DFT results

- Se4SnZr, nanosheet: PBEsol lattice parameter a 3.719 angstrom, lattice parameter b 6.677 angstrom, average nearest-neighbor distance 2.682 angstrom, geometric thickness (center to center of the outermost atoms) 3.193 angstrom, min. Sn–1NN distance 2.692 angstrom, maximum distance from Sn to its first-shell neighbors 2.777 angstrom
- Bi2GaSbTe6 in Cm, (100)-plane biaxial strain: +1.5%: rev-vdW-DF2 (remark: doubtful) electronic DOS in a window of about ±0.2 eV centered on the Fermi energy 0.146 states/eV per atom
- 4H-zinc sulphide, (0001)-plane biaxial strain: +0.8%: revPBE calculated direct band gap 2.104 eV [expt.: unstrained ZnS (4H, P63mc): band gap = 3.85 eV]
- GeBr4 in P-43m: LDA volume per atom 31 A^3/atom [expt.: GeBr4 (P21/c): volume = 34.68 Å³/atom (93 K, diffraction)]
- ordered In0.75Ga0.25Se, nanosheet, in-plane uniaxial ε = +4.8%, ⊥ shortest lattice translation: HSE06@PBE E_vac − E_VBM 6.3 eV
- Br5Cl5Cs2Sn4 in Cm: PBE min. Cs–1NN distance 3.732 angstrom, maximum distance from Cs to its first-shell neighbors 3.963 angstrom
- BaCaO6Ti2 in Pm: PW91 volume per atom 13 A^3/atom
- Ga4P2AsSb in Pmm2: PBEsol (remark: doubtful: it includes the strain energy of another functional's geometry) formation energy per atom -0.3 eV atom⁻¹